DFT results

compound	space group	case	method	result	lab value
CdP2	I4122	-	r2SCAN+rVV10	mean atomic volume 22 Å3/atom	CdP2 (Pna21): volume = 23.07 Å³/atom (diffraction)
filled skutterudite CeFe₄P₁₂	Im3̄	-	r2SCAN meta-GGA	density 5.22 g/cm3; energy relative to competing phases -41 meV atom⁻¹; cohesive energy Ec 4.32 eV atom⁻¹	-
InGaO₃ II	-	-	r2SCAN meta-GGA	mean atomic volume 12 Å3/atom	volume = 11.42 Å³/atom (diffraction)
CaVO2	R-3m	-	derived from the RPA on the spins' coupling (on r2SCAN+U's orbitals)	EFM − E_AFM for the lowest antiparallel configuration (RPA) 114 meV per magnetic atom	-
Sc3Sb2S	P-3m1	-	r2SCAN meta-GGA	density 5.01 g/cm3; energy relative to competing phases 62 meV atom⁻¹; total density of states (TDOS) at EF 0.32 per eV per atom	-
cubic Cs₂KAsF₆	Fm3̄m	-	r2SCAN, harmonic	lowest zone-centre optical mode frequency calculated with r2SCAN (negative if imaginary) -32 cm⁻¹; frequency of the top phonon branch at Γ at the r2SCAN level, ignoring LO-TO splitting 475 cm⁻¹; r2SCAN minimum phonon frequency ω_min over cell-doubling modes (< 0 if imaginary) -97 cm⁻¹; largest-magnitude imaginary frequency in the r2SCAN phonon spectrum (shown as negative, 0 if none) -97 cm⁻¹; maximum phonon frequency (r2SCAN) 475 cm⁻¹	-
tetragonal NaBeAsO₄	I4̄	(001)-oriented surface	r2SCAN meta-GGA	surface energy σ 1.0 J m-2	-
orthorhombic Lu₃Mn₄Ge₄	Immm	-	r2SCAN meta-GGA	formation energy per atom -0.6 eV atom⁻¹	-